crystal	space group	functional	volume per atom [Å3/atom]	expt.
alpha-cristobalite GeO$_{2}$	P4$_{1}$2$_{1}$2	BEEF-vdW	15.5	GeO2 (P42/mnm): volume = 9.20 Å³/atom (diffraction)
SiCl4	I-43m	r²SCAN+D3(BJ)	32.9	-
Ti$_{5}$Al$_{6}$	Cmmm	MACE-MPA-0 (machine-learned potential)	16.1	-
rhombohedral Sb2Te3	R-3m	PET-OMat-S+D3(BJ) (machine-learned potential)	32.0	volume = 31.24 Å³/atom (diffraction)